cubic La$_{2}$AgSn (Fm-3m) / HSE06 hybrid DFT / mean density of states in a window of roughly ±0.2 eV centred on E$_{F}$: 0.739 states/eV per atom / mean Fermi speed: 2.829 10⁵ m/s
hexagonal TaRh$_{3}$ (P6$_{3}$/mmc) / PET-OMat-S (machine-learned potential) / V/N: 14.8 Å^3/atom; vs experiment: TaRh3 (Pm-3m): volume 14.38 Å³/atom (diffraction)
tetragonal BaPb$_{3}$O$_{4}$ (I4mm), uniaxial ε_[100] = +1.5%, ε$_{⊥}$ = 0 / DFT (PBEsol) / lowest zone-centre optic mode frequency (negative when imaginary): 56.58 cm-1 / mean clamped-ion dielectric constant: 6.152 / long-wavelength index of refraction (isotropic average): 2.480
trigonal SrMgCu$_{2}$Cd$_{2}$ (P-3m1) / r2SCAN meta-GGA (remark: without LO-TO splitting) / highest Γ-point phonon frequency: 214 cm-1
Cs2CoCl4F2 (I4/mmm) / r2SCAN meta-GGA (remark: doubtful: the run may have ended in a false, metastable or unconverged electronic or spin state) / V/N: 27.1 Å^3/atom
L12 TiRh$_{3}$ / optB88-vdW / mean density of states in a window of roughly ±0.2 eV centred on E$_{F}$: 0.944 states/eV per atom / mean Fermi speed: 4.014 10⁵ m/s
tetragonal LiSr$_{2}$PO (P4/mmm) / SCAN / V/N: 20.4 Å^3/atom
tetragonal RhAg$_{4}$ (I4/m), uniaxial ε_[001] = +2.4%, ε$_{⊥}$ = 0 / HSE06 hybrid DFT (remark: without LO-TO splitting) / highest Γ-point phonon frequency: 160 cm-1
tetragonal Ag$_{4}$SSe (P4mm) / r2SCAN meta-GGA / formation energy per atom: -0.12 eV atom⁻¹
orthorhombic CdZn$_{4}$STe$_{4}$ (Imm2) / HSE12 / V/N: 28.0 Å^3/atom
rhombohedral Lu$_{2}$Ir$_{3}$Ga (R-3m) / r2SCAN meta-GGA / bulk resistivity × MFP, c direction: 9.153 10⁻¹⁶ Ω m²
rhombohedral RbAu$_{3}$Si (R3m), (11-20)-plane biaxial strain: +1.5%, cell clamped out of plane / HSE06 hybrid DFT / lowest zone-centre optic mode frequency (negative when imaginary): 43.46 cm-1
trigonal GaB$_{2}$P$_{3}$ (P3m1) / TASK / electron effective mass: 0.32 mₑ
monoclinic NaTlTeSe$_{4}$ (Cm) / r2SCAN meta-GGA (remark: without LO-TO splitting) / highest Γ-point phonon frequency: 253 cm-1
CsRbH2I4 (I422) / r2SCAN0+SOC / calculated electronic band gap: 5.31 eV
trigonal InGa$_{7}$Se$_{6}$S$_{2}$ (P3m1), under 0.5 GPa / r2SCAN+D3(BJ) (remark: without LO-TO splitting) / highest Γ-point phonon frequency: 332 cm-1
rhombohedral Sc$_{2}$Fe$_{3}$Ir (R-3m) / PBEsol+DMFT / calculated electronic band gap: 0.00 eV
rhombohedral LiBeP (R-3m) / DFT-LDA / directionally averaged hole effective mass (harmonic mean): 0.327 mₑ
tetragonal Zr$_{4}$CoPd (P4/mmm) / WC / mean density of states in a window of roughly ±0.2 eV centred on E$_{F}$: 0.888 states/eV per atom / spin polarization near E$_{F}$: -2.82 % / maximum site-projected spin moment: 0.831 μ_B
monoclinic CaBi$_{2}$O$_{4}$ (C2/m) / HSE06+D3(BJ) / maximum zone-centre phonon frequency ω$_{max}$ of the modelled cell: 708.0 cm-1
tetragonal TaNi$_{6}$Ga (P4/mmm) / HISS / calculated electronic band gap: 0.00 eV
Ti3Co (Immm) / PET-OMat-S (machine-learned potential) / polycrystalline shear modulus in the Voigt-Reuss-Hill approximation: 49.39 GPa / VRH-averaged elastic modulus E: 130.7 GPa / Poisson's ratio (Voigt–Reuss–Hill average): 0.323 / longitudinal sound velocity v$_{l}$ (polycrystalline): 5.789 km s⁻¹ / speed of sound (shear waves, polycrystal): 2.962 km s⁻¹ / elastic Debye temperature θ$_{D}$: 401.1 K
half-Heusler ScPdSb / r2SCAN meta-GGA / lowest zone-centre optic mode frequency (negative when imaginary): 167.7 cm-1
Ba4SbBiO (I4mm) / r2SCAN meta-GGA / lowest zone-centre optic mode frequency (negative when imaginary): 47.28 cm-1 / directionally averaged lattice thermal conductivity κ$_{L}$ at 300 K: 1.218 W/(m·K) / lattice thermal conductivity κ$_{⊥}$ (normal to c) at 300 K: 1.394 W/(m·K) / c-axis κ$_{lat}$ at 300 K: 0.867 W/(m·K) / isotopically pure lattice thermal conductivity κ$_{pure}$ at 300 K, averaged over x, y and z: 1.220 W/(m·K)